[optB88-vdW] BN in P-6m2, atomically thin sheet, 2 layers (remark: doubtful): VBM depth below vacuum = 6.17 eV
[DFT-PBE] ZnPbO2, atomically thin sheet (remark: doubtful): VBM depth below vacuum = 3.93 eV
[PBE+D3(BJ)] (0001) Li3Bi surface in P63/mmc, 4.2 Å film: VBM depth below vacuum = 2.84 eV; vs experimental value: Li3Bi (Fm-3m): ionisation energy 3.6 eV (photoemissive threshold)
[revPBE+D3(BJ)] MgBrI, atomically thin sheet (remark: doubtful): VBM depth below vacuum = 5.97 eV
[DFT-PBEsol] InAlPSb in R3m, (11-20) surface, 8.4 Å film: VBM depth below vacuum = 4.86 eV
[DFT-PBE] rutile TiO2 in P42/mnm, (100) surface, 11.6 Å film: VBM depth below vacuum = 7.62 eV; vs experimental value: TiO2 (P42/mnm): ionisation energy 8.2 eV ((110) face)
[DFT-PBEsol] (11-20) SiGe3 surface in P3m1, 4.0 Å film, hydrogen-capped: VBM depth below vacuum = 5.40 eV
[LAK] zinc-blende CdSe in F-43m, (110) surface, 11.0 Å film: VBM depth below vacuum = 6.06 eV; vs experimental value: CdSe (phase not stated): ionisation energy 6.62 eV (single crystal, (110) face, 1x1 surface)
[PBEsol+D3] LiC in Immm, (010) surface, 21.7 Å film: VBM depth below vacuum = 6.13 eV
[DFT-PBEsol] (110) cubic K2SiF6 surface in Fm-3m, 8.6 Å film: VBM depth below vacuum = 8.33 eV
[RPBE] (10-10) wurtzite InAs surface, 11.3 Å film: VBM depth below vacuum = 4.70 eV; vs experimental value: InAs (F-43m): ionisation energy 5.31 eV (photothreshold)
[rev-vdW-DF2] SnSb2S2Te2 in R3m, atomically thin sheet, 1 layer (remark: doubtful): VBM depth below vacuum = 5.35 eV
[DFT-PBEsol] (11-20) 2H-ZnS surface, 5.7 Å film: VBM depth below vacuum = 6.23 eV; vs experimental value: ZnS (phase not stated): ionisation energy 7.6 eV
[DFT-PBE] (010) HfVO4 surface in Pc, 4.9 Å film: VBM depth below vacuum = 5.26 eV
[DFT (LDA)] (10-10) 2H-CuGaO2 surface, 7.6 Å film: VBM depth below vacuum = 5.29 eV
[DFT-PBEsol] (11-20) 2H-SiGe surface, 7.8 Å film, hydrogen-capped: VBM depth below vacuum = 4.76 eV
[SCAN] (110) Y2ScInN4 surface in P4mm, 7.1 Å film: VBM depth below vacuum = 3.62 eV
[DFT-PBEsol] (001) scheelite LuVO4 surface, 8.2 Å film: VBM depth below vacuum = 7.41 eV
[SCAN] As3P in R-3m, (10-11) surface, 5.4 Å film: VBM depth below vacuum = 4.14 eV
[optB88-vdW] Mg2H2O3 in P-3m1, atomically thin sheet, 1 layer: VBM depth below vacuum = 4.15 eV
[DFT-r2SCAN] (001) NaBiF6 surface in Fm-3m, 8.6 Å film: VBM depth below vacuum = 10.57 eV
[PBE0@PBE] AsSbCl3I3, atomically thin sheet (remark: doubtful): VBM depth below vacuum = 7.89 eV
[DFT-PBEsol] In2AsSb in P3m1, (11-20) surface, 8.9 Å film: VBM depth below vacuum = 4.94 eV
[DFT-HSE06] GaS, Br_{S} in a sheet, 1 in 18 (remark: doubtful): VBM depth below vacuum = 4.10 eV